Computed values

1. Al5 B1 N6 (space group P31m): PET-OMAD-S (machine-learned potential) bulk modulus K 216 GPa
2. CsCl-type CsBr (space group Pm-3m): PET-OMAD-S (machine-learned potential) bulk modulus K 15 GPa; vs observed: bulk modulus 15.92 GPa
3. Hf1 N4 Nb2 W1 (space group P-6m2): r2SCAN bulk modulus K 326 GPa
4. Mg1 Pb2 S2 Se1 (space group P-3m1): PBEsol bulk modulus K 63 GPa
5. zinc(II) oxide (space group F-43m), biaxially strained by +1.5% in the (001) plane: PBEsol bulk modulus K 143 GPa; vs observed: unstrained ZnO (zincite, P63mc): bulk modulus 139.4 GPa (polycrystal, 298 K, adiabatic, 99% dense, ultrasonic interferometry)
6. Br3 I1 Na4 (space group Pm-3m): PBEsol bulk modulus K 20 GPa
7. Hf2TiB6 (space group R-3m): PBEsol bulk modulus K 264 GPa
8. A15 trivanadium silicide: PBEsol bulk modulus K 208 GPa; vs observed: bulk modulus 177 GPa
9. rock-salt TaC (space group Fm-3m), at 2.5 GPa: LDA bulk modulus K 370 GPa; vs observed: TaC (Fm-3m) at ambient pressure: bulk modulus 344 GPa (room-temperature experiment of Brown et al. 1966)
10. antiperovskite Ca3GeN: PW91 bulk modulus K 57 GPa
11. Rb1 S2 Sc1 (space group R-3m): PET-OMAD-S (machine-learned potential) bulk modulus K 51 GPa
12. Mo2 Nb1 Ta1 (space group Fm-3m): r2SCAN bulk modulus K 233 GPa
13. B1 yttrium monosulfide, 1.5 GPa: LDA bulk modulus K 118 GPa; vs observed: YS (Fm-3m) at ambient pressure: bulk modulus 96.95 GPa
14. Ca1 H1 Sc1 Si1 (space group P-6m2): PET-MAD-S 1.6 (machine-learned potential) bulk modulus K 58 GPa
15. cubic sodium sulphide: PBEsol bulk modulus K 30 GPa; vs observed: bulk modulus 49.4 GPa (antifluorite, isothermal, literature value used as model input)
16. low cristobalite (silicon dioxide), 1.5 GPa: PBEsol bulk modulus K 18 GPa; vs observed: SiO2 (P43212) at ambient pressure: bulk modulus 16.4 GPa (Hill average of Brillouin-scattering elastic constants)
17. 3C-SiC (space group F-43m), at 4 GPa: PBE bulk modulus K 228 GPa; vs observed: SiC (β (cubic), F-43m) at ambient pressure: bulk modulus 224 GPa
18. zirconium orthosilicate (space group I41/amd): PBEsol bulk modulus K 221 GPa; vs observed: bulk modulus 227 GPa (zircon, tetragonal, single crystal, high-pressure single-crystal XRD)
19. ZrTiHf2N4 (space group I-4m2): PET-MAD-S 1.6 (machine-learned potential) bulk modulus K 225 GPa
20. Ga2AlN3 (space group I-4m2): PET-OMAD-S (machine-learned potential) bulk modulus K 185 GPa
21. akimotoite (MgSiO3) (space group R-3): PET-OMAD-S (machine-learned potential) bulk modulus K 197 GPa; vs observed: bulk modulus 212 GPa (ilmenite, 300 K)
22. Al2 As1 B1 P2 (space group I-4m2): PET-OMat-S+D3(BJ) (machine-learned potential) bulk modulus K 100 GPa
23. Ga3 N1 P2 (space group P3m1): PET-OMAD-S (machine-learned potential) bulk modulus K 96 GPa
24. Al1 B1 P2 (space group P-4m2): PBEsol bulk modulus K 116 GPa